First-principles data

According to GAM, PtCo8 (I4/mmm) (remark: doubtful: it includes the strain energy of another functional's geometry) has a formation energy of -0.01 eV atom⁻¹.

According to r²SCAN, AgLi$_3$Lu$_4$Se$_8$ (P$\bar{3}$m1, trigonal) has an E$_{onset}$ (α = 10 μm⁻¹) of 2.759 eV, a reflectivity R(λ = 589 nm) of 24.84 %, a n(589 nm) of 2.985, a k at 589 nm of 0.076, a n(193 nm) of 2.422 and a k at 193 nm of 1.779.

According to G0W0+BSE, CS$_2$ (Cmce, orthorhombic) (under an applied pressure of 1 GPa) has a binding energy of the lowest zero-momentum exciton of 2.120 eV, a lowest bright exciton energy of 4.837 eV and a 589 nm refractive index with excitonic contributions included of 1.897.

At the PET-OMat-S (machine-learned potential) level, AgGa$_2$Ta (P4/mmm, tetragonal) shows a volume per atom of 16.5 Å3/atom.

At the PBEsol level, PdNiSn (P4/nmm) shows a formation energy of -0.35 eV atom⁻¹.

At the r²SCAN level, B2 CoGa (Pm$\bar{3}$m, cubic) (+3.6% axial strain in the [001] direction) shows a volume per atom of 11.6 Å3/atom. Measurements on unstrained CoGa (Pm-3m) find a volume of 11.92 Å³/atom (diffraction).

According to LDA, Al$_2$O$_5$Si (Cmcm, orthorhombic) has a formation energy of -3.30 eV atom⁻¹. In the lab, Al2O5Si (phase not stated) shows a formation enthalpy of -2590.3 kJ/mol, or -3.3558 eV/atom (298 K).

According to PET-OMAD-S (machine-learned potential), Pb$_3$S$_4$Zn (R$\bar{3}$m, rhombohedral) has a formation energy of -0.51 eV atom⁻¹.

According to AM05, Cu$_2$GaY$_2$ (Cmmm, orthorhombic) has an electronic density of states near the Fermi level (within about 0.2 eV) of 0.711 states/eV per atom.

At the sX-LDA level, BGa$_2$InP$_4$ (Pm, monoclinic) (remark: doubtful: it includes the strain energy of another functional's geometry) shows an energy relative to the ordered Amm2 structure of -22.77 meV atom⁻¹.

According to PBEsol, NbP$_2$ (C2/m, monoclinic) (biaxially strained by -3% in the (010) plane, cell otherwise fixed) has a total energy per atom referenced to zero strain of 43.77 meV atom⁻¹ and an average in-plane normal stress (+ tensile, − compressive) of -15.76 GPa.

At the HSE06 level, Cd$_3$Pb$_3$Se$_2$Te$_4$ (Cm, monoclinic) (same cell size and shape as Cd$_3$Hg$_3$Se$_2$Te$_4$) shows a computed bandgap energy of 1.24 eV.

According to HSE12s+SOC, AlHf$_5$Zn$_4$ (P4/mmm, tetragonal) has a volume per atom of 18.2 Å3/atom.

At the LAK level, C$_3$GePb$_8$ (P3m1, trigonal) (+1% (0001) biaxial strain) shows an electronic density of states near the Fermi level (within about 0.4 eV) of 0.388 states/eV per atom.

At the r²SCAN level, ordered Si$_{0.5}$Ge$_{0.5}$ (P$\bar{6}$m2, hexagonal) (-1.5% (10$\bar{1}$0) biaxial strain) (remark: without LO-TO splitting) shows a highest Γ-point phonon frequency of 485 cm⁻¹. Experimentally, Si0.5Ge0.5 (diamond-type random alloy, Fd-3m) has a highest zone-centre phonon of 490 cm⁻¹ (film, 300 K, Raman scattering).

According to PBEsol, Co$_3$NiV$_2$ (C2, monoclinic) has a magnetization M of 0.25 μ_B/atom.

According to PBEsol, CdO$_6$Sr$_2$U (Fm$\bar{3}$m, cubic) has a volume per atom of 15.4 Å3/atom.

At the HSE12s level, hexagonal-diamond Ge (P63/mmc) (+1.5% biaxial strain in the (11-20) plane) shows a computed bandgap energy of 0.39 eV.

According to v2-sregTM, Rh3Ni3Ru2Al8 (P4/mmm) (-0.5% biaxial strain in the (001) plane) has a computed bandgap energy of 0.00 eV.

At the r²SCAN+rVV10 level, PbS$_8$SrW$_2$ (I$\bar{4}$, tetragonal) (remark: doubtful) shows an electron effective mass of 1.59 m₀.

According to LDA, CoPb$_8$ (P$\bar{6}$2m, hexagonal) (same cell size and shape as CoIn$_8$) has an electronic density of states near the Fermi level (within about 0.2 eV) of 0.519 states/eV per atom.

According to r²SCAN, Zn2SSe (R3m) has a volume per atom of 21.1 Å3/atom.

According to PBE0-1/3, ordered MoBr$_{3.5}$Cl$_{0.5}$ (Cm, monoclinic) has a largest atomic spin magnetic moment of 0.793 Bohr magnetons.

At the SCAN level, BaIrNiSi$_2$ (I$\bar{4}$m2, tetragonal) (same cell size and shape as BaPtIrSi$_2$) shows an electronic density of states near the Fermi level (within about 0.2 eV) of 0.517 states/eV per atom.